Computed values

[SOGGA] monoclinic InGeS3 (space group No. 12), at 1.5 GPa (remark: doubtful): mh* (harmonic average over directions) = 0.686 m_e
[r2SCAN+rVV10] tetragonal La3PdNi2 (space group No. 123): DOS near EF (about ±0.2 eV) = 0.807 states/eV per atom
[MACE-MPA-0 (machine-learned potential)] tetragonal Ti4CuAl5 (space group No. 123): formation energy = -0.4 eV per atom
[r2SCAN meta-GGA] orthorhombic IrNiPd4 (space group No. 38): magnetic moment per atom = 0.5 μB/atom
[r2SCAN meta-GGA] tetragonal ZrPt6Ag (space group No. 123), biaxial ε∥ = -1.2%, (001) plane: V/N = 16 Å³ per atom
[HISS] orthorhombic NbV3Mo2Si2 (space group No. 25), uniaxial strain ∥ [010]: +1.5%: DOS near EF (about ±0.2 eV) = 0.302 states/eV per atom, ΔE vs. the undeformed cell = 4.025 meV per atom, uniaxial stress σ (positive in tension) = 6.149 GPa
[r2SCAN meta-GGA] orthorhombic Ba2IrPtIn4 (space group No. 38), uniaxial strain ∥ [010]: +2% (remark: doubtful): lattice constant c = 11.60 Å, minimum first-shell distance around Ba = 3.109 Å
[M06] monoclinic LiLa2RuO6 (space group No. 12): largest single-site spin moment (m_max) = 2.068 μ_B [measured: LiLa2RuO6 (P21/c): ordered moment 2.2 μB (powder, for Ru, neutron diffraction)]
[PET-OMat-S (machine-learned potential)] tetragonal Ti4CoCu (space group No. 123), biaxial ε∥ = -0.5%, (110) plane: V/N = 15 Å³ per atom
[BEEF-vdW] orthorhombic NbGeO4 (space group No. 65), biaxial ε∥ = -2%, (001) plane: DOS near EF (about ±0.2 eV) = 0.242 states/eV per atom, ΔE vs. the undeformed cell = 11.33 meV per atom, mean in-plane stress σ∥ (positive = tensile) = -8.168 GPa
[r2SCAN meta-GGA] TaMnGa (space group I4mm) (remark: doubtful): V/N = 15 Å³ per atom
[DFT (PBEsol)] BaSrTiS4 (space group P21/m) (remark: doubtful): mh* (harmonic average over directions) = 1.275 m_e
[r2SCAN meta-GGA] cubic USn (space group No. 221): DOS near EF (about ±0.2 eV) = 1.626 states/eV per atom, mean carrier speed at the Fermi energy = 2.255 10⁵ m/s, spin polarisation near the Fermi level = 68.65 %, largest single-site spin moment (m_max) = 2.987 μ_B
[r2SCAN meta-GGA] trigonal Mn2Rh3As (space group No. 164): magnetic moment per atom = 1.7 μB/atom
[MACE-MPA-0 (machine-learned potential)] triclinic Lu3CuO6 (space group No. 2): formation energy = -3.0 eV per atom
[HSE12s] tetragonal WRhNiAg (space group No. 99): DOS near EF (about ±0.2 eV) = 0.861 states/eV per atom, mean carrier speed at the Fermi energy = 3.951 10⁵ m/s
[evGW0@r2SCAN] orthorhombic Ga2PN (space group No. 26): calculated direct band gap = 1.313 eV
[r2SCAN meta-GGA] rhombohedral La2NiAlO6 (space group No. 148), FM: V/N = 11 Å³ per atom
[r2SCAN meta-GGA] tetragonal Ta3Ru (space group No. 123), under biaxial strain of +1.5% in the (001) plane, other dimensions fixed: DOS near EF (about ±0.2 eV) = 0.386 states/eV per atom, mean carrier speed at the Fermi energy = 6.049 10⁵ m/s, ΔE vs. the undeformed cell = 12.60 meV per atom, mean in-plane stress σ∥ (positive = tensile) = 7.947 GPa
[GW (G₀W₀@r2SCAN)] triclinic C8H7BrO2Ru (space group No. 2), at 4 GPa: calculated direct band gap = 4.583 eV
[r2SCAN meta-GGA] TaIrCo4 (space group F-43m), +1.5% biaxial strain in the (001) plane: DOS near EF (about ±0.2 eV) = 0.857 states/eV per atom, spin polarisation near the Fermi level = -55.16 %, largest single-site spin moment (m_max) = 1.944 μ_B
[r2SCAN meta-GGA] cubic CsMnBr3 (cesium manganese bromide) (space group No. 221): mh* (harmonic average over directions) = 0.859 m_e, largest single-site spin moment (m_max) = 4.472 μ_B [measured: CsMnBr3 (CsNiCl3 type, P63/mmc): ordered moment 3.5 μB (for Mn, 4.5 K)]
[rev-vdW-DF2] hexagonal W2MoSe6 (space group No. 187), biaxial ε∥ = -1.5%, (0001) plane: V/N = 21 Å³ per atom
[DFT (PBEsol)] monoclinic Cu2HgSiSe2Te2 (space group No. 5): ΔE vs. Fmm2 order = 20.27 meV per atom